Compound, Space group, System, experiment, Functional, Remark, Volume per atom [A^3/atom]
Sr₂HfZrO₆, I4/m, -0.8% isotropic strain within the (001) plane, -, DFT (r2SCAN), -, 13.6
Cd₄SSeTe₂, P3m1, -0.75% isotropic strain within the (0001) plane, -, Stillinger-Weber (force field), -, 29.6
MoIr₂B₄, Immm, -, -, MACE-MPA-0 (machine-learned potential), doubtful: it relaxed to a cell whose proportions differ from the given one's by over 8%, 9.7
ZrO₂, P4₂/nmc, -, volume 11.13 Å³/atom (diffraction), DFT (r2SCAN), -, 11.3
HfCr₃N₄, Pm3̄m, -, -, SevenNet-l3i5 (machine-learned potential), not the ground state, 9.8
Cs₂Ca₂Cl₅Br, Cmmm, -, -, DFT (PBEsol), -, 31.6
InGa₂PAs₂, P3m1, -3.6% [11̄00] uniaxial strain, -, CHGNet 0.3.0 (machine-learned potential), -, 24.2
GeSi₅, C2/m, -1.5% [010] uniaxial strain, -, MACE-MPA-0 (machine-learned potential), -, 20.8
ZrTa2W2C5, Imm2, -, -, DFT (PBEsol), -, 11.0
W₅N₆, P6₃/mcm, -, -, DFT (PBE), -, 10.7
CsCl-type NbRu, -, -, volume 16.14 Å³/atom (diffraction), SCAN, -, 15.7
WMo₃Ir₂Pt₂, Pmm2, +2.4% [010] uniaxial strain, -, DFT (PBEsol), -, 14.9
wurtzite BeTe, P6₃mc, -, -, PET-OMAD-S (machine-learned potential), -, 22.1
KLaHf2O6, P4/mmm, -, -, SevenNet-0 (machine-learned potential), -, 14.0
cubic Laves phase MgCu₂, -, -, volume 14.42 Å³/atom (diffraction), EAM (force field), -, 15.2
Ba₂YTaO₆, Fm3̄m, -, -, DFT (LDA), -, 14.5